Calculated properties

K2PtC2 [P-3m1]; r2SCAN meta-GGA (remark: doubtful); hole mass (harmonic mean over directions) 0.486 m_e
rutile HfO2 [P42/mnm], at 12 GPa; HSE06@PBE; calculated smallest direct gap 5.910 eV [measured: HfO2 (monoclinic, P21/c) at ambient pressure: smallest direct gap 5.61 eV (powder, 300 K, diffuse reflectance)]
BeCd4Te8Zn3 [Pm], -2% biaxial strain in the (100) plane; PET-MAD-S 1.6 (machine-learned potential); energy relative to the unstrained cell 5.713 meV/atom; mean in-plane stress, positive in tension -1.511 GPa
Mg2SnO4 [P-3m1]; DFT (PBEsol); lowest optical phonon at the zone centre (negative if imaginary) -43.57 cm⁻¹
C2TaZr [R-3m]; r2SCAN meta-GGA; density of states within about 0.2 eV of the Fermi level 0.271 states/eV per atom; mean Fermi velocity 7.652 10⁵ m/s
Hf4PtSi3 [Pm], +4.5% biaxial strain in the (001) plane; DFT (PBE); lattice constant a 5.553 Å; lattice constant b 3.982 Å; lattice constant c 6.764 Å; density 11.03 g/cm³; mean distance to the nearest neighbour 2.668 Å; shortest distance from Hf to its first shell of neighbours 2.757 Å
AlIn2N3 [Cmcm]; DFT-LDA (remark: doubtful); hole mass (harmonic mean over directions) 0.193 m_e
silicon(IV) oxide [C2], -3% uniaxial strain along [010]; optB88-vdW (remark: doubtful); hole mass (harmonic mean over directions) 4.679 m_e
zirconium titanate [C2/m], +0.75% biaxial strain in the (010) plane; HSE03; calculated band gap 4.77 eV [measured: unstrained ZrTiO4 (alloy, Pbcn): band gap 3.65 eV (diffuse reflectance at room temperature)]
Ga7InN8 [Cmm2]; rev-vdW-DF2; energy of formation -0.27 eV per atom
Ga2S2Se [Imm2]; HSE06@PBE; calculated band gap 1.38 eV
CuAlAsBr [R3m]; r2SCAN+D3(BJ); density of states within about 0.2 eV of the Fermi level 0.400 states/eV per atom; mean Fermi velocity 6.310 10⁵ m/s
NbSi7C8 [P3m1]; MS2 (remark: doubtful: it includes the strain energy of another functional's geometry); energy of formation -0.15 eV per atom
KBaI3 [P4/mbm]; WC; volume 51.9 Å³ per atom
GeSiSn2 [Pmm2], +1% biaxial strain in the (001) plane, other dimensions held; PET-OMat-S (machine-learned potential); energy relative to the unstrained cell 1.961 meV/atom; mean in-plane stress, positive in tension 1.065 GPa
Mo3S5Se3W [Cm], +1.6% biaxial strain in the (100) plane; PBE+D3(BJ); hole mass (harmonic mean over directions) 0.702 m_e; energy relative to the unstrained cell 7.324 meV/atom; mean in-plane stress, positive in tension 3.931 GPa
Br2CsIPb [Imma], C2/m order; PET-OMat-S (machine-learned potential); volume 46.2 Å³ per atom
O4SnV [Cmmm], +2.4% shear strain between [100] and [001]; DFT (PBEsol); density of states within about 0.2 eV of the Fermi level 0.317 states/eV per atom; spin polarisation near the Fermi level 99.99 %; largest spin moment on one atom 1.001 μB; energy relative to the unstrained cell 2.719 meV/atom; shear stress 3.297 GPa
Hg2SSe [R-3m]; DFT (PBE); density 9.226 g/cm³; mean distance to the nearest neighbour 2.828 Å; lattice constant a 4.020 Å; lattice constant c 19.76 Å; mean distance from the Hg site to its 6 nearest neighbours 2.846 Å
N2NbTa [Amm2], -0.5% uniaxial strain along [100]; DFT (PBE); volume 10.7 Å³ per atom
HfNb2O9Pb3 [Cmmm], -1% biaxial strain in the (100) plane; TPSS; calculated band gap 0.00 eV
laurionite (ClHOPb), +2.25% shear strain between [001] and [010]; HSE06@PBE; calculated smallest direct gap 4.477 eV
MgO4Zn3 [P3m1], -2.4% biaxial strain in the (0001) plane; DFT (PBE); lattice constant a 3.213 Å; lattice constant c 10.75 Å; density 4.912 g/cm³; mean distance to the nearest neighbour 1.981 Å; shortest distance from Mg to its first shell of neighbours 1.962 Å; longest distance from Mg to its first shell of neighbours 1.986 Å
GeSi5Sn2 [Cmm2]; GFN1-xTB (tight binding); lowest optical phonon at the zone centre (negative if imaginary) 50.92 cm⁻¹